Compound	Space group	System	expt.	Functional	Remark	Result
In2ZnS2Se2	P1	at p = 4 GPa	-	HSE06	-	calculated smallest direct gap 2.256 eV
ScAlGe2O7	C2	-	-	SevenNet-l3i5 (machine-learned potential)	without LO-TO splitting	highest zone-center phonon frequency 883 cm-1
Sn3CdS4	P4/mmm	-	-	HSE06	-	shear modulus (Hill average) 28.58 GPa; Young's modulus (Hill average) 73.64 GPa; elastic constant C11 96.89 GPa; elastic constant C12 53.17 GPa; elastic constant C13 22.40 GPa; elastic constant C33 132.3 GPa
L12 trinickel aluminide	-	+3.6% (110) biaxial strain	unstrained Ni3Al (cubic Cu3Au type (L1_2), Pm-3m): ordered moment = 0.075 μB (for Ni, magnetisation)	r2SCAN+rVV10	-	density of states within about 0.2 eV of the Fermi level 0.621 states/eV per atom; mean Fermi velocity 2.933 10⁵ m/s; spin polarisation near the Fermi level -63.02 %; largest spin moment on one atom 0.348 μB
In2Pt3Te2	R-3m	-	-	r2SCAN+rVV10	doubtful: it includes the strain energy of another functional's geometry	formation energy -0.33 eV/atom
2H-TaS2	P63/mmc	+3% uniaxial strain along [1-100], other dimensions held	-	r2SCAN+D3(BJ)	-	density of states within about 0.2 eV of the Fermi level 0.795 states/eV per atom; energy relative to the unstrained cell 10.94 meV/atom; uniaxial stress, positive in tension 6.001 GPa
Cs2ScLuS4	P-3m1	-	-	r2SCAN	-	density 4.751 g/cm³; mean distance to the nearest neighbour 2.867 Å; lattice constant a 3.939 Å; lattice constant c 15.97 Å; mean distance from the Sc site to its 6 nearest neighbours 2.649 Å
TiTa2CN2	P3m1	-	-	LAK	-	net magnetic moment 0.12 μB/atom
Ag4KNBr2	R-3m	-	-	HSE06	-	calculated band gap 0.00 eV
black P	Cmce	-	-	rVV10	-	density of states within about 0.2 eV of the Fermi level 0.020 states/eV per atom
hexagonal close-packed aluminum	-	-	-	LDA	-	lowest optical phonon at the zone centre (negative if imaginary) 145.5 cm⁻¹
TeAsBr	P3m1	-	-	LDA	-	mean electron effective mass 0.22 m_e
ordered Cd0.5Mg0.5S	Pmn21	-	-	HSE06	-	calculated smallest direct gap 3.031 eV
MoNiP2	P63/mmc	-	-	r2SCAN	-	lattice constant a 3.334 Å; lattice constant c 11.12 Å; density 6.720 g/cm³; mean distance to the nearest neighbour 2.335 Å
Al2Ca2Se5	P-3m1	+0.5% (0001) biaxial strain	-	r2SCAN+D3(BJ)	-	lowest optical phonon at the zone centre (negative if imaginary) 38.89 cm⁻¹
Zr2S	P63/mmc	-	-	r2SCAN	-	lattice constant a 3.447 Å; lattice constant c 11.92 Å; density 5.808 g/cm³; mean distance to the nearest neighbour 2.652 Å